Simulation summary

r2SCAN+rVV10 predicts that Ba2SbBr in Fm-3m has a mass per unit volume of 5.53 g/cm³, a signed distance to the hull of all other phases (positive above) of 60 meV atom⁻¹ and a cohesion energy of 3.94 eV per atom.
r²SCAN gives TaNi2Zn in Fm-3m a net spin moment of 0.00 Bohr magnetons per atom.
r²SCAN gives BaBeZnAs2 in P4/nmm a ΔEf of -0.78 eV per atom.
optB86b-vdW gives La2GeI2 in R-3m a computed smallest direct bandgap minus fundamental bandgap of an isolated layer of 0.00 eV, an isolated-layer ionization energy IE (work function if metallic) of 4.98 eV, a vacuum level offset ΔE_vac between the two sides of an isolated layer of 0.00 eV, a computed band gap shift of the free-standing single layer relative to the bulk of 0.03 eV and a net magnetic moment per unit area of a freestanding monolayer of 0 μB per nm².
a learned potential, on a structure that the potential relaxed and DFT didn't gives aluminum orthovanadate (AlVO4) in Fd-3m a volume after relaxation with a machine-learning interatomic potential instead of DFT of 10.87 Å³ per atom, an E_f (MLIP energy and geometry, not DFT-relaxed) of -2.645 eV per atom and an energy relative to competing phases from a machine-learning potential, on a geometry optimized with the potential but not with DFT of 170 meV atom⁻¹.
r²SCAN gives TaSiSe in P4/nmm a V/N of 19.1 Å³ per atom.
r²SCAN predicts that ThRh2B2 in Fddd has a mass per unit volume of 10.30 g/cm³, a signed distance to the hull of all other phases (positive above) of 122 meV atom⁻¹, a cohesion energy of 6.55 eV per atom and an electronic density of states at the Fermi level N(EF) of 0.51 per eV per atom.
r²SCAN gives titania (TiO2) in I4/mmm a mass per unit volume of 3.73 g/cm³, a signed distance to the hull of all other phases (positive above) of 44 meV atom⁻¹ and a cohesion energy of 6.74 eV per atom. Measurements on TiO2 (phase not stated) find a cohesive energy of 1913 kJ/mol (atomisation enthalpy at 298 K). Measurements on TiO2 (rutile, P42/mnm) find a density of 4.2 g/cm³.
r²SCAN gives K2SrTa2O7 in I4/mmm a bulk modulus B0 of 111 GPa.
PBE gives Ba4MnFe3O12 in Im-3 a ΔEf of -1.97 eV per atom.
r²SCAN gives TiCuGa in P6_3/mmc (nonmagnetic calculation) a V/N of 14.3 Å³ per atom.
r²SCAN gives Hf4Cu2Al in Cmmm a ΔEf of -0.18 eV per atom.
HSE06 predicts that KCuMoS4 in P4/n has a computed VBM–CBM gap of 1.63 eV.
r²SCAN predicts that Ce3PaSc2 in I4_1/amd (nonmagnetic calculation) has a modulus of rigidity (G) of 16 GPa and a modulus of elasticity of 42 GPa.
r2SCAN+U fit to orders predicts that Fe3VO6 in Pna2_1 (transition: Curie) has a θCW (fit to energies of magnetic configurations) of -1099 K.
r2SCAN+rVV10 predicts that Eu3O4Br in Cmcm has a ΔEf of -3.02 eV per atom. Measurements on Eu3O4Br (Cmcm) find a formation enthalpy of -2500 kJ/mol (give or take 0.028, at 298 K, from vapour pressures by Knudsen effusion).
r²SCAN predicts that Mn3B in Cmcm has a ΔEf of -0.22 eV per atom.
r2SCAN+U gives Cu2MnO4 in Imma a V/N of 10.1 Å³ per atom.
r2SCAN+U gives rhodochrosite (MnCO3) in R-3c a net spin moment of 0.00 Bohr magnetons per atom.
r²SCAN gives LiAlVO3 in C2/m a highest magnetic moment on any atom of 2.10 Bohr magnetons, a magnetic polarization J of 0.00 T and a magnetic energy difference ΔE = E_other − EFM (lowest-energy other order) of -274 meV per magnetic atom.
PBE predicts that AgPO3 in R32 has a V/N of 42.2 Å³ per atom. In the lab, AgPO3 (P21/c) shows a volume of 13.24 Å³/atom (293 K, diffraction).
r²SCAN gives Ti2NiP2 in Pmn2_1 a net spin moment of 0.00 Bohr magnetons per atom.
r2SCAN+U predicts that NiNbCl6 in P312 has a mass per unit volume of 2.91 g/cm³ and a signed distance to the hull of all other phases (positive above) of 41 meV atom⁻¹.
r2SCAN+rVV10 gives RbLaZnTe3 in Cmcm a ΔEf of -1.33 eV per atom.